monoclinic Ga₉Al₇O₂₄ (Pm, no. 6) by hybrid DFT (HSE06) -> calculated E_g 5.00 eV
tetragonal Mg₅RhPd₅Bi (P4/nmm, no. 129) by DFT (r2SCAN) -> calculated E_g 0.00 eV
Cu12Hg5BeIn12S30 (P1) by r2SCANh -> calculated E_g 0.77 eV
KCuHfS3 (Cmcm) by hybrid DFT (HSE06) -> calculated E_g 1.64 eV; vs experiment: optical gap 1.7 eV (roughly, at an unstated temperature, by diffuse reflectance, on a powder)
rhombohedral Sc₂Te₂Se (R-3m, no. 166) by DFT (r2SCAN) -> calculated E_g 0.59 eV
monoclinic Sr₁₆Sn₇WO₃₂ (P2/m, no. 10) by r2SCANh -> calculated E_g 1.22 eV
rhombohedral K₆PdAs₂ (R-3m, no. 166) by hybrid DFT (HSE06) -> calculated E_g 0.45 eV
sinhalite (MgAlBO₄) by hybrid DFT (HSE06) -> calculated E_g 8.38 eV
triclinic Ag₈C₃₁N₂₄S (P1, no. 1) by hybrid DFT (HSE06) -> calculated E_g 2.72 eV
cubic CuSn₂S₄ (P4₃32, no. 212) by hybrid DFT (HSE06) -> calculated E_g 0.41 eV
triclinic Ag₂CuPO₄ (P1, no. 1), start: r²SCAN by GW (G0W0@r2SCAN) -> calculated E_g 1.54 eV
rhombohedral InAlSbAs (R3m, no. 160) by G0W0 with spin-orbit coupling -> calculated E_g 0.69 eV
orthorhombic InAl₃P₄ (Pmn2₁, no. 31) by evGW0 -> calculated E_g 2.80 eV
Mg2ZnO3 (C2/m) by evGW0 -> calculated E_g 6.38 eV
monoclinic antimony pentoxide (C2/m, no. 12) by hybrid DFT (HSE06) -> calculated E_g 2.26 eV; vs experiment: Sb2O5 (phase not stated): band gap 3.0 eV (anodic passive film on the metal)
tetragonal LaBiOSe₂ (P4/nmm, no. 129) by optB86b-vdW -> calculated E_g 0.64 eV
monoclinic MgZnSnIrSbO₈ (P2₁, no. 4) by hybrid DFT (HSE06) -> calculated E_g 2.36 eV
tetragonal Ba₂CuGaS₄ (I-4, no. 82) by hybrid DFT (HSE06) -> calculated E_g 2.53 eV
monoclinic MnTiF₈ (C2/m, no. 12) by r2SCAN+rVV10 -> calculated E_g 1.89 eV
scheelite-type PuGeO₄ by hybrid DFT (HSE06) -> calculated E_g 3.27 eV
tetragonal TlAg₇CuMg₁₆Ga₇S₃₂ (P-42m, no. 111) by r2SCANh -> calculated E_g 2.50 eV
pyrochlore lutetium stannate by hybrid DFT (HSE06) -> calculated E_g 4.46 eV
Na2Mo3Te4 (P-1) by hybrid DFT (HSE06) -> calculated E_g 1.29 eV
hexagonal HgP₂ (P6₃/mmc, no. 194) by hybrid DFT (HSE06) -> calculated E_g 0.41 eV
triclinic Cu₂ZnGeTe₂S₂ (P1, no. 1) by HSE06 with spin-orbit coupling -> calculated E_g 1.08 eV
SrB4O7 (P21212) by hybrid DFT (HSE06) -> calculated E_g 9.23 eV; vs experiment: SrB4O7 (orthorhombic Pmn21): optical gap 10.33 eV (optical absorption edge)
trigonal Cu₂ReCl₆ (P321, no. 150) by hybrid DFT (HSE06) -> calculated E_g 2.40 eV
monoclinic OsPt₂Sb₂As₂Te₂ (P2₁, no. 4) by hybrid DFT (HSE06) -> calculated E_g 0.26 eV
hexagonal YAl₂₆B₅₄ (P6/mmm, no. 191) by DFT (r2SCAN) -> calculated E_g 0.00 eV
orthorhombic Y₃C₄I₂ (Cmc2₁, no. 36) by rev-vdW-DF2 -> calculated E_g 0.00 eV
orthorhombic Fe₃Rh₂Ga (Immm, no. 71) by DFT (r2SCAN) -> calculated E_g 0.00 eV
monoclinic Rb₇Ce₃GdMnS₁₂ (C2, no. 5) by hybrid DFT (HSE06) -> calculated E_g 2.01 eV